Computed values

1. LaRhSi3 in I4mm, (100) face, thickness t = 8.5 Å: PBEsol work function 4.03 eV
2. SrNiO2 in Cmcm, (001) face, thickness t = 3.7 Å: PBEsol work function 3.35 eV
3. RuRh5 in C2/m, (100) face, thickness t = 17.0 Å: PBE work function 4.97 eV
4. LaIrSi3 in I4mm, (100) surface, 4.3 Å film: PBEsol work function 4.22 eV
5. NiAs-type ZrTe in P63/mmc, (11-20) surface, 7.5 Å film: PBEsol work function 3.88 eV
6. Ta2NbCN2 in Amm2, (010) face, thickness t = 13.7 Å: r2SCAN work function 4.53 eV
7. platinum digermanide, film, in (100) orientation,, with a thickness of about 12 Å: rev-vdW-DF2 work function 4.90 eV
8. VMoGe4 in P21/m, (010) face, thickness t = 5.2 Å: PBE work function 4.50 eV
9. Mg3Sc in Pm-3m, (111) face, thickness t = 5.2 Å: PBEsol work function 3.80 eV
10. 2H-tantalum(IV) sulfide, ultrathin sheet, 5 layers thick: rSCAN work function 6.12 eV; vs expt.: TaS2 (P63/mmc): work function 5.6 eV
11. MnP-type tungsten phosphide in Pnma, (100) face, thickness t = 8.6 Å: PBE work function 4.94 eV
12. TiTa2Si6 in C222, (001) face, thickness t = 19.7 Å: PBE work function 4.11 eV
13. CdSn3O4, Al_Sn center (site 1 of 2) in a sheet, 8.33% Al-doped: PBE+D3(BJ) (remark: doubtful) work function 3.48 eV
14. YHg in Pm-3m, (110) face, thickness t = 10.4 Å: r2SCAN work function 3.60 eV
15. In2BiTe3 in P-3m1, (10-10) face, thickness t = 7.7 Å: PBE work function 3.95 eV
16. niobium disulphide in I41/amd, (001) face, thickness t = 4.8 Å: PBEsol work function 4.94 eV
17. W2MoSi6 in C222, (001) face, thickness t = 6.6 Å: PBEsol work function 4.35 eV
18. Ta2WSi6, film, in (001) orientation,, ~13 Å slab cut parallel to {0001} of the hexagonal parent structure, with V occupying the outermost Ta sites: RPBE work function 4.19 eV
19. Ag2CuIn in P3m1, (11-20) face, thickness t = 6.0 Å: PBEsol work function 4.34 eV
20. barium monosilicide in Cmcm, (001) face, thickness t = 8.2 Å: PBE+D3(BJ) work function 2.44 eV
21. Y2AlSnSi2 in C2/m, (010) face, thickness t = 4.2 Å: PBE work function 3.28 eV
22. B32 sodium thallide, (001) face, thickness t = 7.5 Å: PBEsol work function 3.06 eV
23. ordered W0.5Mo0.5Si2 in Cmme, (110) face, thickness t = 5.9 Å: PBEsol work function 4.90 eV
24. CoCuSi2 in Pmc21, (010) face, thickness t = 5.7 Å: PBEsol work function 4.12 eV
25. AuCuSn2, film, in (10-10) orientation,, with a thickness of about 7 Å: r2SCAN work function 4.34 eV
26. RuNiGe2 in P21, (001) face, thickness t = 4.7 Å: PBE work function 4.54 eV
27. Li2GaPTe, film, in (110) orientation,, ≈10-Å-thick layer with the outermost Li substituted by Cu, indices in the ordered crystal's lattice basis: PBEsol work function 4.91 eV
28. TiTaRu2 in P4/mmm, (110) surface, 4.3 Å film: PBEsol work function 4.40 eV
29. titanium, film, in (10-10) orientation,, around 10 angstroms thick, outermost titanium swapped out for niobium: PBEsol work function 4.77 eV
30. Pd6GeSi2 in P-62m, (10-10) face, thickness t = 17.0 Å: PBEsol work function 4.79 eV
31. CoAg in P4/nmm, (110) face, thickness t = 3.9 Å: PBEsol work function 4.71 eV
32. NiAgIn3 in P3m1, (11-20) surface, 9.3 Å film: PBE work function 4.22 eV